Simulation summary

hybrid DFT (HSE06) gives CdMg3Te4 in P-43m a theoretical band gap of 2.76 eV. Measurements on CdMg3Te4 (alloy, F-43m) find a band gap of 2.8 eV (film). DFT (r2SCAN) gives CuCd3Zn12Se16 in I-43m a theoretical band gap of 0.00 eV. DFT-PBEsol gives tetragonal tantalum in P4_2/mnm a ρ_calc of 16.64 g/cm3, an energy above the lowest-energy combination of other phases of 13 meV atom⁻¹ and a D(EF) of 0.82 per eV per atom. When it is measured, the density is 16.326 g/cm³ (β). r2SCAN+rVV10 predicts that InZnAsTe in Pmm2 has a net magnetization of 0.00 Bohr magnetons per atom. DFT (r2SCAN) gives a (031)-oriented surface of V5Si4 in Pnma a γ_surf of 1.97 J m-2. DFT (r2SCAN) predicts that a (111)-oriented surface of fluorite-type platinum dialuminide in Fm-3m has a work function φ of 4.19 eV. r2SCAN+rVV10 predicts that GaCd2CuSe4 in I-42m has a ρ_calc of 5.64 g/cm3, an energy above the lowest-energy combination of other phases of 21 meV atom⁻¹ and a cohesion energy of 3.20 eV per atom. DFT-PBEsol predicts that NiV23Sc4Ge24 in C2 has a formation enthalpy of -0.49 eV per atom.